When LaPtSn [P31m] is calculated with r2SCAN, the lattice constant a is 7.694 Å and the lattice constant c is 4.200 Å.

When Al2MoO6 [P42/mnm] is calculated with HSE06, the lattice constant a is 4.479 Å, the lattice constant c is 8.547 Å, the density is 4.762 g/cm³, the mean distance to the nearest neighbour is 1.879 Å and the shortest distance between two atoms is 1.871 Å.

We ran r2SCAN on an yttrium-for-tin substitution (Y_Sn) in yuanjiangite (AuSn) (12.5% Y-doped) and found that its lattice constant a is 4.365 Å, its lattice constant c is 5.594 Å, its mean distance from the doped site to its 6 nearest neighbours is 2.959 Å and its change in volume per atom is 0.810 %.

When Sc2RuIn [P4/mmm] is calculated with r2SCAN, the lattice constant a is 3.304 Å, the lattice constant c is 7.118 Å, the density is 6.537 g/cm³, the mean distance to the nearest neighbour is 2.863 Å and the shortest distance between two atoms is 2.781 Å. In the lab, it shows a = 3.303, c = 7.052 Å (293 K, diffraction).

When an arsenic-for-gallium substitution (As_Ga) in orthorhombic lanthanum gallium oxide (substitution level 1/8) is calculated with HSE06, the lattice constant a is 5.563 Å, the lattice constant b is 7.837 Å, the lattice constant c is 5.534 Å, the mean distance from the doped site to its 6 nearest neighbours is 2.089 Å and the change in volume per atom is 2.293 %.

We ran PBEsol on SrAgBi [R-3m] and found that its lattice constant a is 5.019 Å, its lattice constant c is 24.04 Å, its density is 7.684 g/cm³, its mean distance to the nearest neighbour is 3.123 Å and its shortest distance between two atoms is 3.034 Å.

We ran HSE06 on a nickel-for-silver substitution (Ni_Ag) in CsAgO [I4/mmm] (substitution level 1/12) and found that its lattice constant a is 10.32 Å, its lattice constant c is 6.215 Å, its mean distance from the doped site to its 2 nearest neighbours is 1.787 Å and its change in volume per atom is -0.869 %.

We ran r2SCAN on ZnSnPSb [I212121] and found that its lattice constant a is 5.955 Å, its lattice constant b is 5.993 Å and its lattice constant c is 12.03 Å.

We ran r2SCAN on SnSi7Ge8 [P3m1] and found that its lattice constant a is 7.907 Å and its lattice constant c is 6.531 Å.

We ran r2SCAN on a cadmium-for-germanium substitution (Cd_Ge) (site 2 of 3) in wollastonite-type calcium metagermanate (substitution level 1/6) and found that its lattice constant a is 7.352 Å, its lattice constant b is 7.700 Å, its lattice constant c is 8.042 Å, its mean distance from the doped site to its 4 nearest neighbours is 2.135 Å and its change in volume per atom is 0.947 %.

When Cd2ZnSSe2 [Pm] is calculated with r2SCAN, the lattice constant a is 7.219 Å, the lattice constant b is 4.129 Å and the lattice constant c is 10.22 Å.

When Sr2IrNiO6 [I4/m] is calculated with r2SCAN, the lattice constant a is 5.514 Å and the lattice constant c is 7.938 Å.